Computed values

Calculations on NiPt2IrSi4 (Pm) with MACE-MPA-0 (machine-learned potential) yield a cell volume per atom of 14.3 Å³ per atom.
With DFT-PBEsol, we obtain for Zn2AsF (R3m) (at 5 GPa) a cell volume per atom of 14.9 Å³ per atom.
Calculations on SnLa3 (Pm-3m) with PET-OMat-S (machine-learned potential) yield a cell volume per atom of 32.0 Å³ per atom. When SnLa3 (Pm-3m) is measured, the volume is 33.65 Å³/atom (diffraction).
With MACE-MPA-0 (machine-learned potential), we obtain for rhombohedral AlLaO3 (R-3c) (+1.5% uniaxial strain parallel to [11-20]) a cell volume per atom of 11.3 Å³ per atom. Experiment gives unstrained AlLaO3 (R-3c) a volume of 11.05 Å³/atom (diffraction).
With DFT-PBEsol, we obtain for Ba3GeSe4 (Pm-3m) a cell volume per atom of 32.9 Å³ per atom.
Calculations on PbCaZrHfO6 (F-43m) with DFT-PBE yield a cell volume per atom of 14.3 Å³ per atom.
With PET-OMat-S (machine-learned potential), we obtain for SnNi2Sc2S (R3m) a cell volume per atom of 17.6 Å³ per atom.
Calculations on RuMnCoSi (F-43m) with WC yield a cell volume per atom of 11.8 Å³ per atom.
Calculations on Ba2LaTaO6 (R-3) with DFT-PBEsol yield a cell volume per atom of 15.9 Å³ per atom.
Calculations on GaBAs2 (R3m) with SevenNet-l3i5 (machine-learned potential) yield a cell volume per atom of 18.5 Å³ per atom.
With DFT (LDA), we obtain for AlIn2Sb3 (P3m1) a cell volume per atom of 32.0 Å³ per atom.
Calculations on 2H-WSe2 with optB88-vdW yield a cell volume per atom of 21.2 Å³ per atom. When it is measured, the volume is 20.15 Å³/atom (diffraction).
Calculations on W3TaS4Se4 (P3m1) with GFN1-xTB (tight binding) yield a cell volume per atom of 17.8 Å³ per atom.
Calculations on face-centered cubic Cd with DFT-r2SCAN yield a cell volume per atom of 21.6 Å³ per atom. In experiments on Cd (P63/mmc), the volume is 21.59 Å³/atom (diffraction).
With GFN1-xTB (tight binding), we obtain for Pb2SeTe (Imma) a cell volume per atom of 28.1 Å³ per atom.
Calculations on ordered Ta0.5Nb0.5O2 (P21/c) with MACE-MPA-0 (machine-learned potential) yield a cell volume per atom of 11.2 Å³ per atom.
With DFT-PBE, we obtain for Cd3SSe2 (P-3m1) a cell volume per atom of 22.7 Å³ per atom.
With PET-OMat-S (machine-learned potential), we obtain for FeMnB8 (P2/m) (-3% uniaxial strain parallel to [001]) a cell volume per atom of 7.1 Å³ per atom.
Calculations on InN with DFT (LDA) yield a cell volume per atom of 14.9 Å³ per atom. Experimentally, InN (P63mc) has a volume of 15.39 Å³/atom (diffraction).
With DFT-PBE, we obtain for cubic double perovskite MoCaBa2O6 ((001) plane strained biaxially by +3%) a cell volume per atom of 15.8 Å³ per atom. Experimentally, unstrained MoCaBa2O6 (Fm-3m) has a volume of 14.71 Å³/atom (diffraction).
Calculations on ZnCs2SeSO6 (R-3m) ((0001) plane strained biaxially by -0.5%) with DFT (LDA) yield a cell volume per atom of 15.7 Å³ per atom.
With DFT-PBE, we obtain for PdGe (P213) a cell volume per atom of 16.2 Å³ per atom. In the lab, PdGe (Pnma) shows a volume of 15.75 Å³/atom (diffraction).
Calculations on In2Cs2Br3F3 (R3m) ((0001) plane strained biaxially by +3.6%) with DFT (LDA) yield a cell volume per atom of 27.1 Å³ per atom.
Calculations on AlGa2P3 (Imm2) with DFT (LDA) yield a cell volume per atom of 19.8 Å³ per atom.